DFT results

γ-VH2 in Fm-3m
functional: PBEsol
a-axis length: 4.164 Å
D_calc: 4.872 g/cm^3
mean nearest-neighbor separation: 1.803 Å
experiment: a = 4.271 Å (diffraction), density = 4.51 g/cm³

B2 IrAl in Pm-3m
functional: PBEsol
a-axis length: 2.989 Å
D_calc: 13.63 g/cm^3
mean nearest-neighbor separation: 2.589 Å
shortest center-to-vertex distance in the Ir coordination polyhedron: 2.589 Å
maximum first-shell bond length around iridium: 2.589 Å
experiment: a = 2.983 Å (CsCl type), density = 13.709 g/cm³ (X-ray)

ordered Si₀.₅Sn₀.₅ in P6̄m2
functional: r2SCAN
a-axis length: 4.232 Å
length of lattice vector c: 6.995 Å
D_calc: 4.494 g/cm^3
mean nearest-neighbor separation: 2.485 Å
shortest center-to-vertex distance in the Si coordination polyhedron: 2.369 Å
maximum first-shell bond length around silicon: 2.602 Å

Cu2O in Pn-3m
functional: r2SCAN
a-axis length: 4.257 Å
D_calc: 6.160 g/cm^3
mean nearest-neighbor separation: 1.843 Å
shortest center-to-vertex distance in the O coordination polyhedron: 1.843 Å
maximum first-shell bond length around oxygen: 1.843 Å
experiment: a = 4.26 Å (cubic), density = 6 g/cm³ (cubic)